First-principles data

Task: estimate the r²SCAN+rVV10 result for SnTe5 [P-3m1].
Answer: enthalpy of formation 0.0 eV per atom

Q: What does r²SCAN give for the (1-12) surface of Zr6ZnO [P-1]?
A: The specific surface energy is 1.6 J m-2.

Q: What does PBEsol+DMFT at 600 K with a fixed double counting, paramagnetic give for Cu2TiTe3 [C2/m]?
A: The band gap of the paramagnetic state from DMFT is 0.0 eV, the m*/m_DFT from DMFT is 1.15, the electronic specific heat coefficient γ per formula unit from dynamical mean-field theory is 1.7 mJ/(mol K²), the maximum instantaneous local moment along a single axis (DMFT) is 1.60 μB and the maximum persistent local magnetic moment along one axis in the paramagnetic state (DMFT) is 0.08 μB.

Q: What does PBEsol+DMFT at 600 K give for triclinic Ca₅Co₃Si₄O₁₆ [P1̄]?
A: The magnetic-ion share of the DOS at whichever edge of that gap has the smaller share is 56 %.

Task: estimate the r²SCAN+rVV10 result for the (100) face of monoclinic Bi₁₄O₁₆(SO₂)(SO₄)₄ [C2] (remark: may be polar).
Answer: specific surface energy 0.6 J m-2

Q: What does r²SCAN give for MoP [P-6m2]?
A: The computed band gap is 0.0 eV.
As measured, it has a band gap of 0 eV (a metal, no gap).

Task: estimate the r²SCAN result for the (001) face of tetragonal MgIn₂GeN₄ [I4̄2m] (remark: may be polar).
Answer: specific surface energy 2.4 J m-2

Q: What does r²SCAN+rVV10 give for hexagonal CaNi₃Al₂ [P6/mmm]?
A: The volume per atom is 15 Å3/atom.